DFT results

Within DFT-PBEsol, monoclinic RbSO₂F (P2₁/m) ((001) in-plane biaxial strain of +2%) is found to have a longest distance from S to its first shell of neighbours of 1.478 Å and a strain normal to the (001) plane of -0.935 %.
Within DFT (LDA), Cu2TlS2 (I4/mmm) is found to have a formation energy of -0.34 eV/atom.
Within DFT-PBE, rhombohedral InScN₂ (R3̄m) ((101̄0) in-plane biaxial strain of -2%) is found to have a volume of 11.9 Å³/atom.
Within optB88-vdW, trigonal SiSSe (P3m1) is found to have a shear modulus (Hill average) of 27.82 GPa, a Young's modulus (Hill average) of 68.73 GPa, an elastic constant C11 of 166.9 GPa, an elastic constant C12 of 41.50 GPa and an elastic constant C13 of 10.83 GPa.
When Ni2YSi2 (I4/mmm) at ambient pressure is measured, the volume is 14.97 Å³/atom (diffraction). Within MACE-MPA-0 (machine-learned potential), tetragonal Ni₂YSi₂ (I4/mmm) (at 4 GPa) is found to have a volume of 14.7 Å³/atom.
orthorhombic Ni₂SrO₃ (Pmmn) was studied in DFT-r2SCAN, where its largest spin moment on one atom equals 0.840 μB.
Within PET-OMat-S (machine-learned potential), hexagonal Co₂Mo (P6₃/mmc) is found to have a bulk modulus of 198 GPa.
Within PBE+D3(BJ), hexagonal ReMoP₂Cl₂ (P6̄m2) (at 2 GPa) is found to have a volume of 16.0 Å³/atom.
Within DFT-PBEsol, orthorhombic InCuSSe (Pmm2) (ε = -2.25% along [100], all other strain components zero) is found to have a lowest optical phonon at the zone centre (negative if imaginary) of 49.65 cm⁻¹.
Mg2ZnO3 (P-3m1) (+1.2% biaxial strain in the (0001) plane) was studied in PBE0@PBE, where its calculated smallest direct gap equals 5.500 eV.
Within PET-OMat-S (machine-learned potential), cubic Ni₄ZrCe (F4̄3m) ((001) in-plane biaxial strain of -1%) is found to have a volume of 14.7 Å³/atom.
Within DFT (LDA), hexagonal TiCo₄Ge (P6̄m2) (remark: doubtful: it includes the strain energy of another functional's geometry) is found to have a formation energy of -0.25 eV/atom.
Within SevenNet-0 (machine-learned potential), A15 AuTa₃ (Pm3̄n) ((110) in-plane biaxial strain of +1.5%) is found to have an energy relative to the unstrained cell of 4.706 meV/atom and a mean in-plane stress, positive in tension of 2.799 GPa.
CuAl2-type Mo₂B was studied in DFT (LDA), where its density of states within about 0.2 eV of the Fermi level equals 0.686 states/eV per atom.
Within PET-OMat-S (machine-learned potential), a sheet of C (+3.2% biaxial strain in its plane) is found to have a lowest optical phonon at the zone centre (negative if imaginary) of 868.7 cm⁻¹.
In the lab, MgAu (Pm-3m) shows a volume of 17.31 Å³/atom (diffraction). B2 MgAu (Pm-3m) was studied in DFT (LDA), where its volume equals 16.8 Å³/atom.
Mn2AuZn (P4/mmm) (+2.25% uniaxial strain along [110]) was studied in DFT-PBE (remark: not the ground state), where its mean transverse strain equals -0.776 %.
orthorhombic MoW₃O₁₂ (Pmm2) ((001) in-plane biaxial strain of -3%) was studied in HSE06@PBE, where its calculated smallest direct gap equals 1.981 eV.
Within r²SCAN+rVV10, trigonal TiHfS₄ (P3̄m1) is found to have an elastic constant C33 of 38.06 GPa, an elastic constant C44 of 11.81 GPa and a Poisson's ratio (Hill average) of 0.212.
Within DFT-PBEsol, monoclinic NaCO₂ (P2₁/c) is found to have an electron effective mass of 3.02 m_e.
orthorhombic Al₃GaAu₂ (Pmmm) (at 3 GPa) was studied in PET-OMAD-S (machine-learned potential), where its volume equals 18.1 Å³/atom.
Within MEAM (force field), Co3Cu2 (C2/m) (-0.8% biaxial strain in the (100) plane) is found to have an energy relative to the unstrained cell of 1.049 meV/atom and a mean in-plane stress, positive in tension of -1.840 GPa.
As measured, unstrained Li2CdSnS4 (orthorhombic, Pmn21) has a band gap of 3.26 eV. Li2CdSnS4 (Pmn21) (-1.5% biaxial strain in the (010) plane) was studied in mBJ, where its calculated band gap equals 3.19 eV.
Within MACE-MPA-0+D3(BJ) (machine-learned potential), rhombohedral AlIn₂Y₂N₅ (R3̄m) is found to have a volume of 12.5 Å³/atom.